According to r2SCAN, double perovskite cesium sodium iron chloride has a lattice parameter a of 10.363 Å. Experiment gives it a = 10.333 Å (X-ray powder diffraction).

According to revPBE, cubic rubidium hexabromotellurate(IV) has a lattice parameter a of 11.580 Å. In the lab, Rb2TeBr6 (Fm-3m) shows a = 10.713 Å (X-ray diffraction).

At the MS2 level, α-titanium shows a lattice parameter a of 2.928 Å and a unit cell dimension c of 4.631 Å. As measured, it has a = 2.95, c = 4.684 Å (α, hP2, 298 K).

According to HSE06, orthorhombic perovskite terbium orthoferrite has a lattice parameter a of 5.594 Å, a b-axis length of 7.624 Å and a unit cell dimension c of 5.292 Å. Measurements on TbFeO3 (Pnma) find a = 5.602, b = 7.635, c = 5.326 Å (diffraction, on the paper's own axes).

According to LDA, NaSc(SeO3)2 (No. 62) has a lattice parameter a of 12.431 Å, a b-axis length of 5.449 Å and a unit cell dimension c of 7.969 Å. In the lab, it shows a = 12.807, b = 5.465, c = 8.141 Å (298 K, diffraction, on the paper's own axes).

At the rVV10 level, RuIn3 (No. 136) shows a lattice parameter a of 7.145 Å and a unit cell dimension c of 7.413 Å. When it is measured, a = 6.995, c = 7.236 Å (powder X-ray diffraction).

At the vdW-DF2 level, plumbous fluoride (PbF2) (No. 225) shows a lattice parameter a of 6.080 Å. In experiments on it, a = 5.931 Å (diffraction).

At the vdW-DF2 level, MnP-type cobalt monophosphide shows a lattice parameter a of 5.198 Å, a b-axis length of 3.405 Å and a unit cell dimension c of 5.788 Å. Experimentally, CoP (Pnma) has a = 5.08, b = 3.28, c = 5.59 Å (powder X-ray diffraction, on the paper's own axes).

At the rVV10 level, MgCu2-type LuAl2 shows a lattice parameter a of 7.729 Å. In the lab, it shows a = 7.742 Å (powder XRD).

At the revPBE level, Cs2CuCl4 (Pnma) shows a lattice parameter a of 10.442 Å, a b-axis length of 8.097 Å and a unit cell dimension c of 13.010 Å. Measurements on Cs2CuCl4 (Pnma) find a = 9.65, b = 7.48, c = 12.35 Å (orthorhombic, 0.3 K, Pnma setting, quoted from earlier diffraction work, on the paper's own axes).

At the optB86b-vdW level, Na3Li(SO4)2·6H2O (R3c) shows a lattice parameter a of 8.403 Å and a unit cell dimension c of 30.178 Å. In the lab, it shows a = 8.44, c = 30.19 Å.

According to rVV10, FeB-type YPt (No. 62) has a lattice parameter a of 7.106 Å, a b-axis length of 4.558 Å and a unit cell dimension c of 5.636 Å.

At the LAK level, LaRh (Cmcm) shows a lattice parameter a of 4.062 Å, a b-axis length of 11.722 Å and a unit cell dimension c of 4.269 Å.

According to PBEsol, ScCu2 (No. 139) has a lattice parameter a of 3.253 Å and a unit cell dimension c of 8.247 Å.

At the PBE0 level, cubic trivanadium silicide shows a lattice parameter a of 4.661 Å. In the lab, it shows a = 4.721 Å (A15 (beta-W type), X-ray diffraction).

At the BEEF-vdW level, titanium trisulphide (TiS3) (No. 11) shows a lattice parameter a of 5.086 Å, a b-axis length of 3.427 Å, a unit cell dimension c of 9.273 Å and a lattice parameter β of 96.78 deg. Experiment gives it a = 4.968, b = 3.401, c = 8.81 Å (295 K, powder X-ray diffraction, on the paper's own axes).